Computed values

crystal	symmetry	measured	theory	remark	result
Mn2CoSr3O9	C2/m	-	r²SCAN+U	-	mass density 5.62 g/cm³
CdCu2B2O6	P21/c	-	r2SCAN	-	net magnetic moment μ 0.0 Bohr magnetons per atom
BaYFe4O7	P21	-	r²SCAN+U	-	elastic stiffness constant C46 -2.8 GPa
CuLa2Ge6	Amm2	-	r2SCAN	-	La 5d partial density of states at the Fermi level per eV per La atom 0.34; La 4f partial density of states at the Fermi level per eV per La atom 0.069; Cu 3d partial density of states at the Fermi level per eV per Cu atom 0.080; Ge 4s partial density of states at the Fermi level per eV per Ge atom 0.025; Ge 4p partial density of states at the Fermi level per eV per Ge atom 0.22
MgV2O2F6	C2	-	r²SCAN+U	-	mean net atomic charge of Mg from Bader analysis 1.80 e; mean net atomic charge of V from Bader analysis 2.30 e; mean net atomic charge of O from Bader analysis -0.90 e; mean net atomic charge of F from Bader analysis -0.77 e
pseudowollastonite-type BaGeO3	-	-	HSE06	-	theoretical bandgap energy 5.4 eV
CuScY2	Pnma	-	r2SCAN	-	avg. Bader vol. (Y) 21.4 Å3; avg. Bader vol. (Sc) 18.6 Å3; avg. Bader vol. (Cu) 35.5 Å3
BiSnLa6	P4/mmm	-	r2SCAN	-	n(La 5d) per atom summed over filled states 2.3; DOS-weighted average of E − EF over occupied La 5d states -1.21 eV; n(La 4f) per atom summed over filled states 0.1; DOS-weighted average of E − EF over occupied La 4f states -0.88 eV; n(Sn 5s) per atom summed over filled states 1.3; DOS-weighted average of E − EF over occupied Sn 5s states -7.09 eV
GaAu3Cs3	C2/m	-	r2SCAN	-	mean net atomic charge of Cs from Bader analysis 0.71 e; mean net atomic charge of Au from Bader analysis -0.83 e; mean net atomic charge of Ga from Bader analysis 0.34 e
Al5V4Ti	P4/mmm	-	r2SCAN	metallic, and in good metals electrons carry most of the heat	ratio of bulk modulus to shear modulus 2.15; speed of longitudinal sound waves 6.54 km/s; transverse elastic wave velocity vt 3.50 km/s; average speed of sound 3.91 km/s; θD 475 K; κL,min 1.3 W m⁻¹ K⁻¹
In2BaAs2	P2/m	-	r²SCAN+rVV10	-	K0 46 GPa
MnNi2Ir6	P-1	-	r2SCAN	-	maximum spin moment within an atomic sphere 3.42 μ_B
NbRhSn	F-43m	-	r²SCAN shifted to the HSE06 gap	-	refractive index in the long-wavelength limit 4.43; electronic dielectric constant 19.6; RI at 589 nm 6.33; direct absorption onset at α = 1 μm⁻¹ 1.55 eV; theoretical offset of the absorption onset above the band gap 0.24 eV; direct absorption onset at α = 10 μm⁻¹ 1.90 eV
TcC4H6S4	C2/m	volume = 14.07 Å³/atom (293 K, diffraction)	r²SCAN+rVV10	-	average volume per atom 13 Å³/atom
Y2MnPt3Ge4	P-4m2	-	r2SCAN	-	mean net atomic charge of Y from Bader analysis 1.80 e; mean net atomic charge of Mn from Bader analysis 0.66 e; mean net atomic charge of Pt from Bader analysis -1.38 e; mean net atomic charge of Ge from Bader analysis -0.03 e
PdLi4GeO6	C2	-	r2SCAN	-	energy above hull (E_hull) 0.0 meV per atom; cohesive energy (E_coh) 4.41 eV atom⁻¹; mass density 4.81 g/cm³